Computed values

When a N_S center (next to 1 Mg and 3 Zn) in orthorhombic MgS3Zn2 (space group No. 31) (substitution level 1/12) is calculated with r2SCAN meta-GGA, the lattice parameter a is 3.817 angstrom, the b is 11.54 angstrom, the lattice parameter c is 5.360 angstrom, the average nearest-neighbor distance at the 4-coordinate dopant site is 1.984 angstrom and the change in cell volume per atom is -4.293 %.

When a P_Ge center in tetragonal hafnium germanate (HfGeO4) (space group No. 88) (substitution level 1/8) is calculated with r2SCAN meta-GGA, the lattice parameter a is 4.858 angstrom, the lattice parameter c is 10.51 angstrom, the average nearest-neighbor distance at the 4-coordinate dopant site is 1.563 angstrom and the change in cell volume per atom is 0.096 %.

We ran rVV10 on a Sb_Se center (site 1 of 4) in triclinic HfSe8Sn3 (space group No. 2) (substitution level 1/16) and found that its lattice parameter a is 4.036 angstrom, its b is 6.839 angstrom, its lattice parameter c is 12.74 angstrom, its average nearest-neighbor distance at the 3-coordinate dopant site is 2.731 angstrom and its change in cell volume per atom is 4.337 %.

When orthorhombic C2HfN2Ti7 (space group No. 25) is calculated with r2SCAN meta-GGA, the lattice parameter a is 3.109 angstrom, the b is 7.032 angstrom and the lattice parameter c is 7.182 angstrom.

We ran r2SCAN meta-GGA on a La_Ba center (6-fold site) in trigonal Ba5Co5O14 (space group No. 164) (substitution level 1/5) and found that its lattice parameter a is 5.646 angstrom, its lattice parameter c is 11.57 angstrom, its average nearest-neighbor distance at the 6-coordinate dopant site is 2.556 angstrom and its change in cell volume per atom is -2.325 %.

When Ag4GaSnSb2 (space group Pmm2) is calculated with DFT (PBEsol), the lattice parameter a is 4.283 angstrom, the b is 4.258 angstrom, the lattice parameter c is 8.910 angstrom, the density ρ is 8.824 g/cm3, the ⟨d_NN⟩ is 2.951 angstrom and the average distance d_avg from Ga to the 12 nearest atoms is 3.122 angstrom.

We ran r2SCAN meta-GGA on Ag2SeO4 (space group Fddd) and found that its lattice parameter a is 5.817 angstrom, its b is 11.06 angstrom and its lattice parameter c is 12.82 angstrom. As measured, it has a = 6.053, b = 10.39, c = 13 Å (diffraction, on the paper's own axes).

When a H_O center (5-fold site) in orthorhombic perovskite lanthanum vanadite (substitution level 1/24) is calculated with DFT (PBEsol) (remark: not the ground state), the lattice parameter a is 5.487 angstrom, the b is 7.790 angstrom, the lattice parameter c is 5.489 angstrom, the average nearest-neighbor distance at the 2-coordinate dopant site is 1.927 angstrom and the change in cell volume per atom is 0.067 %.

We ran r2SCAN meta-GGA on tetragonal Al6SrZn2 (space group No. 123) and found that its lattice parameter a is 4.101 angstrom and its lattice parameter c is 9.864 angstrom.

We ran r2SCAN meta-GGA on an Au_Nb center in cubic IrNb3 (space group No. 223) (substitution level 1/24) and found that its lattice parameter a is 5.144 angstrom, its average nearest-neighbor distance at the 14-coordinate dopant site is 2.999 angstrom and its change in cell volume per atom is -0.351 %.

When triclinic Ag3Mg2Sc3 (space group No. 2) is calculated with r2SCAN meta-GGA, the lattice parameter a is 3.374 angstrom, the b is 4.925 angstrom and the lattice parameter c is 10.32 angstrom.

We ran r2SCAN meta-GGA on Ba2Ag2ZnO2Se2 (space group I4/mmm) and found that its lattice parameter a is 4.226 angstrom, its lattice parameter c is 20.27 angstrom, its density ρ is 6.842 g/cm3, its ⟨d_NN⟩ is 2.543 angstrom and its average distance d_avg from Zn to the 4 nearest atoms is 2.113 angstrom.

We ran r2SCAN meta-GGA on a two-dimensional (2D) nanosheet of germanium monoxide (GeO) and found that its lattice parameter a is 2.959 angstrom, its b is 4.334 angstrom and its vertical height h between the lowest and highest atoms is 2.280 angstrom.

When orthorhombic Mn4V3W (space group No. 47) is calculated with r2SCAN meta-GGA, the lattice parameter a is 2.892 angstrom, the b is 4.096 angstrom and the lattice parameter c is 8.152 angstrom.

When a Ga_Zn center in tetragonal Cu2GeTe4Zn (space group No. 82) (substitution level 1/4) is calculated with r2SCAN meta-GGA, the lattice parameter a is 6.054 angstrom, the lattice parameter c is 12.00 angstrom, the average nearest-neighbor distance at the 4-coordinate dopant site is 2.661 angstrom and the change in cell volume per atom is 1.069 %.

When tetragonal AlRu4Ta3 (space group No. 123) is calculated with r2SCAN meta-GGA, the lattice parameter a is 3.076 angstrom, the lattice parameter c is 12.87 angstrom, the density ρ is 13.29 g/cm3, the ⟨d_NN⟩ is 2.682 angstrom and the average distance d_avg from Ru to the 13 nearest atoms is 2.848 angstrom.

When tetragonal AlGaIn2Te4 (space group No. 121) is calculated with HSE06 hybrid DFT, the lattice parameter a is 8.538 angstrom, the lattice parameter c is 6.772 angstrom, the density ρ is 5.629 g/cm3, the ⟨d_NN⟩ is 2.827 angstrom and the minimum atomic pair distance r_min is 2.639 angstrom.

We ran r2SCAN meta-GGA on a Mg_Hg center in cinnabar-type mercury telluride (substitution level 1/12) and found that its lattice parameter a is 4.611 angstrom, its lattice parameter c is 10.44 angstrom, its average nearest-neighbor distance at the 2-coordinate dopant site is 2.797 angstrom and its change in cell volume per atom is -0.977 %.

We ran r2SCAN meta-GGA on a P_O center in rhombohedral CrO6ScSr3 (space group No. 167) (substitution level 1/24) (remark: not the ground state) and found that its lattice parameter a is 9.808 angstrom, its lattice parameter c is 11.02 angstrom, its average nearest-neighbor distance at the 2-coordinate dopant site is 2.386 angstrom and its change in cell volume per atom is 3.291 %.

When rhombohedral Ge11Sn (space group No. 146) is calculated with r2SCAN meta-GGA, the lattice parameter a is 7.016 angstrom and the lattice parameter c is 20.08 angstrom.

When a F_O center in monoclinic C2OZr3 (space group No. 12) (substitution level 1/6) is calculated with r2SCAN meta-GGA, the lattice parameter a is 5.735 angstrom, the b is 9.941 angstrom, the lattice parameter c is 5.756 angstrom, the average nearest-neighbor distance at the 6-coordinate dopant site is 2.487 angstrom and the change in cell volume per atom is 0.811 %.

When a Bi_In center in L12 InPt3 (space group No. 221) (substitution level 1/8) is calculated with r2SCAN meta-GGA, the lattice parameter a is 4.027 angstrom, the average nearest-neighbor distance at the 12-coordinate dopant site is 2.890 angstrom and the change in cell volume per atom is 0.965 %.

We ran r2SCAN meta-GGA on Se substituting for O (site 3 of 3) in Ca6O5F (space group C2/m) (1 in 15) and found that its lattice parameter a is 5.983 angstrom, its b is 10.34 angstrom, its lattice parameter c is 6.001 angstrom, its average nearest-neighbor distance at the 6-coordinate dopant site is 2.637 angstrom and its change in cell volume per atom is 5.262 %.

When TiZrCN (space group P4mm) is calculated with r2SCAN meta-GGA, the lattice parameter a is 3.180 angstrom and the lattice parameter c is 8.975 angstrom.